DFT results

zircon-type VYbO$_{4}$; HSE06; theoretical minimum direct energy gap 4.51 eV; vs expt.: optical gap 3.79 eV (at an unstated temperature, by optical absorption, on a single crystal)
Nb$_{2}$K$_{4}$S$_{11}$ in Pca2$_{1}$, #29, r2SCAN+rVV10 optimized structure; PBEsol-1/2; theoretical minimum direct energy gap 1.73 eV
Li2GeO3 in Cmc21; PBE0; theoretical minimum direct energy gap 6.51 eV; vs expt.: optical gap 6.0 eV
B1 LiH; PBE; theoretical minimum direct energy gap 2.98 eV